Calculated properties

clean W(110) surface
functional: PBEsol on r2SCAN+rVV10 geometries
WF: 4.92 eV

cobalt disilicide (Fm-3m, No. 225), (100) surface, outer planes as cut: Co/Si2/Co/Si2 at depths of 0.0/1.3/2.7/4.0 Å
functional: optB88-vdW//rev-vdW-DF2
remark: not checked against measurements
WF: 4.28 eV
expt.: CoSi2 (Fm-3m): work function = 4.4 eV (approximate mid-value of reported values)

Ru (P63/mmc), (10-12) surface, unreconstructed, terrace ending in a close pair of planes, vicinal to (10-11), second lowest-energy edge termination in PBEsol, whose least coordinated atom is Ru with 7 neighbours
functional: r2SCAN+rVV10 on rescaled PBEsol geometries
remark: not checked against measurements; run without spin, though a magnetic state lies lower
WF: 4.58 eV
expt.: Ru (hcp, P63/mmc): work function = 4.52 eV (photoelectric)

Ti-substituted Co(0001) with 25% Ti in the first atomic layer
functional: RPBE
remark: the added element's arrangement is assumed
WF: 4.41 eV

moly disilicide (I4/mmm, No. 139), (001) surface, outer planes as cut: Si/Si/Mo/Si at depths of 0.0/1.3/2.6/3.9 Å, axes: 3.2 × 3.2 × 7.9 Å
functional: RPBE//rev-vdW-DF2
remark: not checked against measurements
WF: 5.11 eV
expt.: MoSi2 (I4/mmm): work function = 4.5 eV

elemental tantalum (Im-3m, No. 229), (750) surface, miscut from (110), without reconstruction
functional: DFT-PBEsol
remark: not checked against measurements
WF: 4.48 eV
expt.: Ta (Im-3m): work function = 4.12 eV (thermionic cathode material)

HfSi (Pnma), (210) surface, outer planes as cut: Hf2/Hf2/Si2/Si2 at depths of 0.0/0.5/0.7/2.4 Å, axes: 6.9 × 3.8 × 5.2 Å
functional: RPBE//rev-vdW-DF2
remark: not checked against measurements
WF: 3.31 eV

ZrSi2 (Cmcm), (110) surface, outer planes as cut: Si/Si/Si/Zr at depths of 0.0/0.4/1.1/1.6 Å, axes: 3.7 × 14.8 × 3.7 Å
functional: r2SCAN+rVV10//rev-vdW-DF2
remark: not checked against measurements
WF: 5.04 eV
expt.: ZrSi2 (Cmcm): work function = 3.9 eV (approximate mid-value of reported values)

Ir(111) with Ru in a quarter of its top layer
functional: r2SCAN+rVV10
remark: the added element's arrangement is assumed
WF: 5.52 eV

dinickel silicide (Pnma, No. 62), (111) surface, outer planes as cut: Ni/Si/Si/Ni2 at depths of 0.0/0.6/0.8/1.0 Å, axes: 5.0 × 3.7 × 7.0 Å
functional: optB88-vdW//rev-vdW-DF2
remark: not checked against measurements
WF: 4.89 eV
expt.: Ni2Si (Pnma): work function = 4.9 eV

nickel disilicide, (132) surface, CaF2 type, unreconstructed, vicinal of (111), intact Si-Ni-Si terrace layer, 3rd lowest-energy edge (PBEsol, midpoint μ), min. CN = 4 at Ni, ΔN_Si = −1 per period vs. bulk + terraces
functional: RPBE on rescaled PBEsol geometries
remark: not checked against measurements
WF: 4.43 eV

aluminium (Fm-3m, No. 225), (112) surface, miscut from (111), without reconstruction
functional: r2SCAN+rVV10 on rescaled PBEsol geometries
remark: not checked against measurements
WF: 4.27 eV
expt.: Al (Fm-3m): work function = 4.2 eV (average value)

bare θ-TaN(0001), ending in Ta
functional: PBEsol on r2SCAN+rVV10 geometries
WF: 5.16 eV

copper dialuminide (I4/mcm, No. 140), (112) surface, outer planes as cut: Al/Al2Cu2/Al/Al at depths of 0.0/0.7/1.3/2.1 Å, axes: 6.0 × 6.0 × 4.9 Å
functional: optB88-vdW//rev-vdW-DF2
remark: not checked against measurements
WF: 4.45 eV

Rh2Si (Pnma, No. 62), (111) surface, outer planes as cut: Si/Rh/Rh/Rh at depths of 0.0/0.6/0.8/1.0 Å, axes: 5.5 × 3.9 × 7.4 Å
functional: rev-vdW-DF2
remark: not checked against measurements
WF: 5.01 eV

Ni2Al3 (P-3m1, No. 164), (10-12) surface, outer planes as cut: Al/AlNi/AlNi/Al at depths of 0.0/0.7/1.3/2.0 Å, axes: 4.0 × 4.0 × 4.9 Å
functional: r2SCAN+rVV10//rev-vdW-DF2
remark: not checked against measurements
WF: 4.32 eV

Cu (Fm-3m), cleavage through a sheet of As on Cu sites in the (111) plane, 4.52 As per nm² or 1 per 4 primitive cells of the plane, neutral cell, cut between atomic planes 2.06 Å apart, with As on the relaxed surface after cleaving
functional: DFT-r2SCAN
WF (of the face with As): 4.64 eV

bare WC(0001), ending in W
functional: r2SCAN on r2SCAN+rVV10 geometries
WF: 5.11 eV

elemental rhodium (Fm-3m, No. 225), (11 -1 1) face, miscut from (100), without reconstruction
functional: r2SCAN+rVV10 on rescaled PBEsol geometries
remark: not checked against measurements
WF: 5.08 eV

scandium trialuminide (Pm-3m, No. 221), (210) surface, outer planes as cut: Al2/AlSc/Al2/AlSc at depths of 0.0/0.9/1.8/2.7 Å
functional: r2SCAN+rVV10//rev-vdW-DF2
remark: not checked against measurements
WF: 4.64 eV

vanadium trialuminide (I4/mmm, No. 139), (211) surface, outer planes as cut: Al/V/Al/Al at depths of 0.0/0.4/0.8/1.2 Å, axes: 3.8 × 3.8 × 8.3 Å
functional: RPBE//rev-vdW-DF2
remark: not checked against measurements
WF: 3.89 eV

tungsten silicide, (530) surface, C11b structure, unreconstructed, vicinal to (110)
functional: LDA on rescaled PBEsol geometries
remark: not checked against measurements
WF: 4.80 eV

rhodium monosilicide (Pnma, No. 62), (101) surface, outer planes as cut: Rh2/Rh2/Si/Si at depths of 0.0/1.7/1.9/2.4 Å, axes: 5.6 × 3.1 × 6.4 Å
functional: r2SCAN+rVV10//rev-vdW-DF2
remark: not checked against measurements
WF: 4.35 eV

nickel monoaluminide (Pm-3m, No. 221), (111) surface, outer planes as cut: Ni/Al/Ni/Al at depths of 0.0/0.8/1.7/2.5 Å
functional: RPBE//rev-vdW-DF2
remark: not checked against measurements
WF: 4.25 eV
expt.: NiAl (CsCl structure (B2), Pm-3m): work function = 4.81 eV ((110) face, photoemission low-energy cutoff)